Computed values

| Compound | Symmetry | Theory | Remark | Result | experimental value |
|---|---|---|---|---|---|
| CaAuCd2 | Cmcm, No. 63 | DFT (r2SCAN) | - | mean atomic volume 23.2 Å^3/atom | - |
| PdTl2 | I4/mcm, No. 140 | r2SCAN+rVV10 | - | E_f -0.18 eV atom⁻¹ | - |
| La2BeSi5 | Amm2, No. 38 | r2SCAN+rVV10 | - | total magnetic moment per atom 0.00 Bohr magnetons per atom | - |
| K3Y2V3O12 | Ia-3d, No. 230 | DFT (r2SCAN) | without LO-TO splitting | highest Γ-point phonon frequency 924 cm^-1 | - |
| alpha-GaGeTe | - | r2SCAN, of the electrons alone, at long wavelengths | - | double refraction 0.452; RI 3.240 | - |
| SrIrB | P-6m2 | DFT (r2SCAN) | - | E_f -0.47 eV atom⁻¹ | - |
| Rb2CrCl6 | I4/mmm, No. 139 | r2SCAN+rVV10 | - | E_f -1.79 eV atom⁻¹ | - |
| Ba2SrHg2 | P4/mbm, No. 127 | r2SCAN+rVV10 | - | E_f -0.46 eV atom⁻¹ | - |
| Ti4C3O | Pm-3m, No. 221 | DFT (r2SCAN) | - | mass per unit volume 5.07 g/cc; energy relative to competing phases 33 meV atom⁻¹; atomization energy per atom 7.02 eV atom⁻¹; D(E_F) 0.32 per eV per atom | - |
| GeOsS | P2/m, No. 10 | DFT (r2SCAN) | - | mass per unit volume 9.69 g/cc; atomization energy per atom 5.05 eV atom⁻¹; D(E_F) 0.487 per eV per atom | - |
| LiYMgBr6 | P312 | hybrid DFT (HSE06) | - | theoretical lowest direct bandgap 5.30 eV | - |
| LiAlCl4 | P2/c, No. 13 | r2SCAN+rVV10 | - | mean atomic volume 19.7 Å^3/atom | LiAlCl4 (P21/c): volume 24.63 Å³/atom (diffraction) |